Task: estimate the DFT-PBEsol result for antiperovskite tetramanganese nitride (space group #221) (+1.5% [001] uniaxial strain, lateral dimensions fixed) (remark: doubtful).
Answer: net magnetization 0.3 μB per atom
When unstrained Mn4N (Pm-3m) is measured, the saturation moment per atom is 0.228 μB (powder, 77 K, Faraday balance).

Task: estimate the DFT (LDA) result for ordered La₃N₂Se₀.₅S₀.₅ (space group #12).
Answer: mean density of states in a window of roughly ±0.4 eV centred on E_F 0.206 states/eV per atom